We ran DFT (r2SCAN) on orthorhombic AlBO3 [#62] and found that its formation energy is -2.91 eV per atom.

We ran DFT (r2SCAN) on monoclinic strontium zirconium nitride Sr2Zr5N8 [#12] and found that its volume is 14.6 Å³ per atom.

When InAsS4 [I-4] is calculated with derived from HSE06, and from the study of self-trapping (r2SCAN+rVV10, with the carrier's self-interaction removed), with any spin-orbit correction, the computed band gap, with any spin-orbit shift, less the depth of the self-trapped hole's level is 2.41 eV.

When orthorhombic silver protactinium oxide AgPaO3 [#62] is calculated with DFT (r2SCAN), the density is 8.74 g/cm³, the energy above competing phases is 21 meV/atom and the cohesive energy is 6.27 eV/atom.

We ran HSEsol on tetragonal BiCu16Hg7InSi7Te32 [#111] and found that its density is 6.52 g/cm³ and its energy above competing phases is 27 meV/atom.

We ran hybrid DFT (HSE06) on triclinic NbSbO5 [#2] and found that its computed least direct gap is 4.27 eV.

We ran DFT (r2SCAN) on monoclinic lithium praseodymium neodymium telluride Li2PrNdTe4 [#10] and found that its shear modulus is 18 GPa and its Young's modulus is 46 GPa.

We ran hybrid DFT (HSE06) on hexagonal beryllium aluminum nitride Be3Al2N4 [#194] and found that its net magnetic moment is 0.00 μB per atom.

We ran DFT (r2SCAN) on cubic manganese indium boride Mn12In4B3 [#229] and found that its volume is 14.8 Å³ per atom.

When GeO2 [I4/m] is calculated with DFT (PBEsol), the volume is 11.5 Å³ per atom. When GeO2 (P42/mnm) is measured, the volume is 9.22 Å³/atom (diffraction).

We ran hybrid DFT (HSE06) on cubic K2SiF6 and found that its computed band gap is 9.92 eV. Experimentally, K2SiF6 (Fm-3m) has an optical gap of 9.6 eV (powder, 7.3 K, exciton peak in synchrotron VUV luminescence excitation spectrum).

When the (320) face of orthorhombic ordered Ga0.5Al0.5N [#33] is calculated with DFT (r2SCAN), the surface energy is 2.23 J/m².

When trigonal intermetallic Ba13Au14Bi14 [#164] is calculated with DFT (r2SCAN), the net magnetic moment is 0.00 μB per atom.

When the (001) face of tetragonal mercury indium telluride Hg5In2Te8 [#119] is calculated with r2SCAN+rVV10, the surface energy is 0.31 J/m².

We ran r2SCAN+rVV10 on hexagonal molybdenum boride MoB4 [#194] and found that its bulk modulus is 292 GPa.

We ran G0W0 with spin-orbit coupling on trigonal strontium zinc arsenide SrZn2As2 [#164] and found that its computed band gap is 1.19 eV.